With PBE+D3(BJ), we obtain for vanadium dichloride (VCl2) (C2/m, #12) an average volume per atom of 20 Å³ per atom. With r2SCAN+rVV10, we obtain for PbGe5C2 (P3m1, #156) an average volume per atom of 20 Å³ per atom. With GFN1-xTB (tight binding), we obtain for WMo3S8 (P-6m2) (remark: doubtful: it relaxed to a cell whose proportions differ from the given one's by over 8%) an average volume per atom of 18 Å³ per atom. With DFT (PBE), we obtain for Pb6SnSe7 (I4/mmm) (-2% uniaxial strain along [001]) an average volume per atom of 29 Å³ per atom. Calculations on MoSi2-type Au2Al (I4/mmm) (at 8 GPa) with SevenNet-0 (machine-learned potential) yield an average volume per atom of 16 Å³ per atom. Calculations on double perovskite cesium sodium scandium chloride (Fm-3m, #225) with DFT (PBE) yield an average volume per atom of 31 Å³ per atom. With PET-OMAD-S (machine-learned potential), we obtain for HgGa2S4 (Ama2) (+2.4% biaxial strain in the (001) plane) an average volume per atom of 23 Å³ per atom. As measured, unstrained HgGa2S4 (I-4) has a volume of 22.21 Å³/atom (diffraction). Calculations on Ni3SnPbS2 (R-3m, #166) ((0001) plane strained biaxially by +3%) with DFT (r2SCAN) yield an average volume per atom of 18 Å³ per atom. With LAK, we obtain for KLaSnTiO6 (F-43m) an average volume per atom of 13 Å³ per atom. Calculations on PtPdGe2 (Pmc21, #26) with DFT (PBEsol) yield an average volume per atom of 16 Å³ per atom. With DFT (PBEsol), we obtain for Ta3Si3C5 (Cm) (+1% biaxial strain in the (001) plane) an average volume per atom of 11 Å³ per atom. Calculations on RuCoAl2 (P4/mmm, #123) with SevenNet-l3i5 (machine-learned potential) yield an average volume per atom of 13 Å³ per atom.